Hf2Zr3O10 in R-3m by DFT-PBE -> ΔEf -3.42 eV per atom
Al8P7As in Cm by MACE-MPA-0+D3(BJ) (machine-learned potential) -> V/N 20.4 Å^3/atom
Ba3B2As4 in P2_12_12_1, biaxial ε∥ = +2%, (010) plane by DFT-r2SCAN -> reciprocal of the direction-averaged inverse hole effective mass 2.245 m₀
ZrN in P6_3/mmc by SevenNet-l3i5 (machine-learned potential) -> V/N 12.3 Å^3/atom; vs measured: ZrN (Fm-3m): volume 11.99 Å³/atom (diffraction)
La2Se3 in R-3m by r2SCAN+rVV10 -> calculated band-gap energy 2.16 eV; vs measured: La2Se3 (I-43d): band gap 2.3 eV
CuAlO2 in P4mm by DFT-PBE -> ΔEf -1.26 eV per atom
GaAl2As3 in P3m1, +0.5% biaxial strain in the (0001) plane by HSE06@PBE -> calculated direct gap Eg,dir 1.783 eV
wurtzite MgO in P63mc, -2% biaxial strain in the (10-10) plane by rigid-ion Morse (force field) -> lowest q = 0 optical phonon frequency ν_opt (minus sign if imaginary) 161.2 cm^-1
SrHfO3 in R3m, pressure: 20 GPa by DFT-PBEsol -> calculated direct gap Eg,dir 4.062 eV; vs measured: SrHfO3 (Pnma): band gap 6.1 eV (film, spectroscopic ellipsometry)
tetragonal SrC2 in I4/mmm, +1.5% uniaxial strain along [110] by DFT-PBE -> lowest q = 0 optical phonon frequency ν_opt (minus sign if imaginary) 161.1 cm^-1
Li2CuGaAs2 in R3m, at 10 GPa by DFT-PBE -> V/N 15.4 Å^3/atom
Mg3Zn4S2Se5 in R3m by PET-OMAD-S (machine-learned potential) -> ΔEf -0.94 eV per atom
Hf2Ti3SiCN3 in Imm2, pressure: 4.5 GPa by DFT-PBEsol -> V/N 12.2 Å^3/atom
tetradymite-type Sb2SeTe2 by rev-vdW-DF2 -> ΔEf -0.19 eV per atom
PbSnSe2 in R-3m by r2SCAN+rVV10 (remark: doubtful: the gap is so narrow that the bands may be crossed or inverted) -> calculated band-gap energy 0.14 eV
L12 MnNi3 by DFT-PBE -> transverse sound velocity vt of the polycrystalline aggregate 3.265 km/s, θD^el 481.9 K
1T-PtS2 by DFT (LDA) -> calculated direct gap Eg,dir 0.593 eV
BaSiSO6 in F-43m by DFT-r2SCAN (remark: without LO-TO splitting) -> highest phonon wavenumber at q = 0 (without LO–TO splitting) 691 cm^-1
CoNi2Cu in C2/m, +1% biaxial strain in the (001) plane by PET-OMat-S (machine-learned potential) -> V/N 11.1 Å^3/atom
Mo2SSe2Te in P3m1, +2.25% shear strain between [11-20] and [0001] by GW (G₀W₀@PBE) (remark: doubtful) -> calculated band-gap energy 0.87 eV
In3AlP3As in P3m1 by GLLB-SC -> calculated band-gap energy 1.34 eV
MgGeN2 in P3m1 by GW (G₀W₀@PBE) -> calculated direct gap Eg,dir 0.786 eV; vs measured: MgGeN2 (Pna21): band gap 4.28 eV (film, optical transmittance)
PbSb2Te4, freestanding sheet by DFT-HSE06 -> calculated direct gap Eg,dir 1.284 eV
FeB-type TiSi, -3.6% strain along [010], no Poisson relaxation by DFT-PBE -> average nearest-neighbor distance 2.451 Å, shortest Si–neighbor distance in the first coordination shell 2.362 Å, longest Si bond length in the first coordination shell 2.775 Å
LiCuMnF4 in Imma by PBE+U -> maximum atom-resolved spin moment 4.670 μB
NbMoS4 in P-6m2 by PBE+D3(BJ) -> a-axis length 3.224 Å, c 11.95 Å, density 4.895 g/cc, average nearest-neighbor distance 2.431 Å
TaOTe in Cmmm by SevenNet-0 (machine-learned potential) (remark: doubtful: it relaxed to a cell whose proportions differ from the given one's by over 8%) -> lowest q = 0 optical phonon frequency ν_opt (minus sign if imaginary) -30.27 cm^-1
InAlSe3 in Cm by PBE+D3(BJ) -> density 5.279 g/cc, average nearest-neighbor distance 2.533 Å, a-axis length 6.630 Å, cell parameter along the b axis 3.828 Å, c 9.389 Å, lattice angle β of the conventional cell 90.01 deg
rock-salt RbBr in Fm-3m, biaxial ε∥ = +1%, (001) plane by DFT-r2SCAN -> reciprocal of the direction-averaged inverse hole effective mass 1.452 m₀
Ta5NbC6 in Pmmm, biaxial ε∥ = -0.75%, (001) plane by PET-MAD-S 1.6 (machine-learned potential) -> V/N 11.0 Å^3/atom
Si3Ge3N8 in Pm by HSE06@PBE -> calculated band-gap energy 4.66 eV
In2AlAsSb2 in F222 by TPSS -> density of states within about 0.2 eV of the Fermi energy 0.416 states/eV per atom